Simulation summary

In the lab, unstrained GaP0.2As0.8 (alloy, F-43m) shows a band gap of 1.62 eV (300 K). Within DD-RSH-CAM, ordered GaP$_{0.2}$As$_{0.8}$ [I$\bar{4}$m2, No. 119] (+1.6% biaxial strain in the (001) plane, other dimensions held) is found to have a calculated lowest direct band-gap energy E$_{dir}$ of 1.232 eV.